ZrSe2 (space group P6_3mc, #186), point defect S_Se (site 2 of 2), 1 in every 16 substituted by HSE06+D3(BJ) => calculated widest gap near the Fermi level 0.789 eV, calculated gap between filled and empty levels 0.789 eV [observed: undoped ZrSe2 (P-3m1): band gap 1.18 eV]
Al7P6As (space group Imm2, #44), point defect Al_P^{×} (site 2 of 3), 28-atom supercell by DFT-HSE06 (remark: doubtful: the moment doesn't fit the electron count, so bands are partly filled on this k-mesh) => calculated widest gap near the Fermi level 0.209 eV, calculated gap between filled and empty levels 0.000 eV, net spin moment of the cell 1 μB, largest spin moment on one atom 0.090 μB
CdHg2Te3 (space group Pm, #6), point defect Zn_Cd (site 1 of 2), 1 in every 4 substituted by DFT-HSE06 => calculated widest gap near the Fermi level 0.426 eV, calculated gap between filled and empty levels 0.426 eV
Al6P3As2Sb (space group Cm), neutral As-on-P antisite (site 1 of 3), 36-atom cell by DD-RSH-CAM => calculated widest gap near the Fermi level 1.597 eV, calculated gap between filled and empty levels 1.597 eV
Ba2GeSe4 (space group P2_1/m, #11), point defect Te_Se (site 2 of 3), 1 in every 16 substituted by DFT-r2SCAN => calculated widest gap near the Fermi level 1.776 eV, calculated gap between filled and empty levels 1.776 eV
hexagonal perovskite Ba3LaRu2O9, point defect S_O (6-fold site), 1 in every 18 substituted by DFT-HSE06 => calculated widest gap near the Fermi level 0.594 eV, calculated gap between filled and empty levels 0.594 eV, net spin moment of the cell 6 μB, largest spin moment on one atom 0.910 μB
Ba2HfS4 (space group P2_1/m, #11), point defect Va_S^{×} (site 3 of 3), 28-atom supercell by DFT-PBEsol => calculated widest gap near the Fermi level 1.972 eV, calculated gap between filled and empty levels 0.434 eV
Na2ScTlCl6 (space group R3, #146) by DFT-HSE06 => calculated widest gap near the Fermi level 4.764 eV, calculated gap between filled and empty levels 4.764 eV
Pb4S2SeTe (space group P-1, #2), point defect As_Te, 1 in every 4 substituted by DFT-r2SCAN => calculated widest gap near the Fermi level 0.625 eV, calculated gap between filled and empty levels 0.000 eV
Na2NiFeF7 (space group Imma, #74), point defect Kr_i^{×}, 44-atom supercell by HSEsol (remark: not the ground state) => calculated widest gap near the Fermi level 3.163 eV, calculated gap between filled and empty levels 3.163 eV, net spin moment of the cell 28 μB, largest spin moment on one atom 4.234 μB
GeP, point defect Ge_P^{×} in a sheet, 48-atom supercell by DFT-HSE06 (remark: doubtful: a missing or small moment may come from starting with too little spin, or none) => calculated widest gap near the Fermi level 1.767 eV, calculated gap between filled and empty levels 0.000 eV
AcCd2BiO6 (space group R3, #146) by DD-RSH-CAM (remark: doubtful) => calculated widest gap near the Fermi level 3.209 eV
ZnAl2Te4 (space group P-42m), In substituting for Zn, 1 in 4 by DFT-HSE06 => calculated widest gap near the Fermi level 1.511 eV, calculated gap between filled and empty levels 0.000 eV
Al2SnTe (space group I-42d, #122), point defect Sb_Sn, 1 in every 8 substituted by DFT-HSE06 => calculated widest gap near the Fermi level 1.494 eV, calculated gap between filled and empty levels 0.000 eV
In3GaSe2S2 (space group Cm, #8) by rVV10 => calculated widest gap near the Fermi level 0.997 eV, calculated gap between filled and empty levels 0.997 eV
Ga2Al3As2Sb3 (space group R3m, #160), point defect In_Al (next to 3 As and 1 Sb), 1 in every 12 substituted by HISS => calculated widest gap near the Fermi level 0.737 eV, calculated gap between filled and empty levels 0.737 eV